DFT results

crystal	space group	case	method	remark	result	lab value
ScGa3N4	Pm-3m	+1.5% biaxial strain in the (110) plane, other dimensions held	SevenNet-l3i5 (machine-learned potential)	-	energy relative to the unstrained cell 6.931 meV/atom; mean in-plane stress, positive in tension 6.937 GPa	-
InCuGa2O4	P-6m2	-	MACE-MPA-0 (machine-learned potential)	without LO-TO splitting	highest zone-center phonon frequency 670 cm⁻¹	-
WMoTe4	-	two-dimensional crystal, +0.8% biaxial strain in its plane	r2SCAN meta-GGA	-	electron affinity 3.95 eV	-
InAl2P2As	P3m1	-	PET-OMat-S (machine-learned potential)	without LO-TO splitting	highest zone-center phonon frequency 409 cm⁻¹	-
ilmenite-type MnSnO3	R-3	-2.25% biaxial strain in the (0001) plane	DFT (PBEsol)	-	net magnetic moment 0.00 μB per atom	-
TaNb3Se8	P2/m	-	DFT (PBEsol)	-	volume 21.3 Å³ per atom	-
CdZnSSe	P3m1	+2.4% uniaxial strain along [0001]	DFT-LDA	-	computed band gap 0.34 eV	Cd0.5Zn0.5S0.5Se0.5 (wurtzite, P63mc): band gap 2.45 eV (film, 300 K, optical transmission)
Cd4Zn2S5Te	P3m1	-	DFT (PBE)	doubtful: the gap is so narrow that the bands may be inverted	hole mass (harmonic mean over directions) 0.245 m_e	-
CoCu	Pmm2	+1.5% biaxial strain in the (001) plane, other dimensions held	DFT (PBEsol)	doubtful	energy relative to the unstrained cell 5.673 meV/atom	-
MgTiH3	Cmcm	-	AM05	-	density of states within about 0.2 eV of the Fermi level 0.329 states/eV per atom	-
MgCd3Zn2Te6	P3m1	+2% biaxial strain in the (0001) plane, other dimensions held	DFT (PBEsol)	doubtful	energy relative to the unstrained cell 6.968 meV/atom	-
InGaAl2O6	R3	at 7.5 GPa	DFT (PBEsol)	without LO-TO splitting	highest zone-center phonon frequency 718 cm⁻¹	-
Ni2In3	P-3m1	+2% biaxial strain in the (0001) plane, other dimensions held	DFT (PBE)	-	mean distance to the nearest neighbour 2.664 Å; shortest distance from Ni to its first shell of neighbours 2.651 Å; longest distance from Ni to its first shell of neighbours 3.008 Å	-
Zr3W3Sb2	R32	-	PET-MAD-S 1.6 (machine-learned potential)	-	formation energy -0.03 eV per atom	-
AuPdSi2	Cmcm	-	r2SCAN meta-GGA	-	density of states within about 0.2 eV of the Fermi level 0.393 states/eV per atom	-
BN	P-6m2	+0.8% biaxial strain in the (0001) plane	rev-vdW-DF2	-	computed band gap 4.25 eV	unstrained BN (P-6m2): optical gap 6.04 eV (deep-UV cryogenic micro-photoluminescence of the exciton)
Ca3SiGe5	R3	-1.6% biaxial strain in the (0001) plane	PET-MAD-S 1.6 (machine-learned potential)	-	energy relative to the unstrained cell 4.896 meV/atom; mean in-plane stress, positive in tension -2.200 GPa	-
DyCuMnSn2	P4/nmm	-	DFT (PBE)	-	formation energy -0.25 eV per atom	-
Al2SeS	P-6m2	-0.8% biaxial strain in the (0001) plane	PBE+D3(BJ)	-	volume 22.6 Å³ per atom	-
Zn4S2TeSe	P-4m2	-	PET-OMat-S (machine-learned potential)	-	volume 23.2 Å³ per atom	-
LaMnRuSi2	I-4m2	+3% uniaxial strain along [100], other dimensions held	DFT-LDA	-	net magnetic moment 0.46 μB per atom	-
alpha-Ta	-	at 4.5 GPa	SCAN	-	density of states within about 0.2 eV of the Fermi level 1.260 states/eV per atom; mean Fermi velocity 6.431 10⁵ m/s	-
VAsBr	P3m1	-1% uniaxial strain along [1-100]	PBE+D3(BJ)	-	mean transverse strain 0.237 %	-
Hg6S5Se	P3m1	-	DFT (PBE)	-	volume 27.7 Å³ per atom	-
Mo2VN3	Cmc21	-	DFT (PBEsol)	-	formation energy -0.82 eV per atom	-
BaTiO3	C2221	+2.4% biaxial strain in the (001) plane	HSEsol	-	computed band gap 3.46 eV	unstrained BaTiO3 (P4mm): band gap 3.4 eV
NbW3O8	P2/m	-	DFT (PBE)	-	density 9.312 g/cm³; mean distance to the nearest neighbour 1.995 Å; lattice constant a 5.005 Å; lattice constant b 2.748 Å; lattice constant c 10.01 Å; β of the conventional cell 90.21 °	-
Ga3Te4	Fd-3m	-	r2SCAN meta-GGA	-	computed band gap 0.00 eV	-
MnP-type NiSi	Pnma	+1.2% biaxial strain in the (001) plane	DFT (PBEsol)	-	lattice constant a 5.180 Å; lattice constant b 3.390 Å; lattice constant c 5.439 Å; density 6.034 g/cm³; mean distance to the nearest neighbour 2.274 Å; shortest distance from Ni to its first shell of neighbours 2.274 Å	NiSi (orthorhombic Pnma): a = 5.178, b = 3.331 Å (Pnma setting, powder XRD, on the paper's own axes); unstrained NiSi (Pnma): density 5.92 g/cm³
AgAl	P-6m2	+1% biaxial strain in the (0001) plane	DFT (PBE)	-	density of states within about 0.2 eV of the Fermi level 0.251 states/eV per atom; mean Fermi velocity 9.793 10⁵ m/s	-
WCr3O12	Pm	+3% biaxial strain in the (001) plane, other dimensions held	rVV10	-	energy relative to the unstrained cell 7.455 meV/atom; mean in-plane stress, positive in tension 2.963 GPa	-
Au3Ag3Sn2	Pmm2	-0.8% uniaxial strain along [010]	DFT-LDA	doubtful	density of states within about 0.2 eV of the Fermi level 0.306 states/eV per atom	-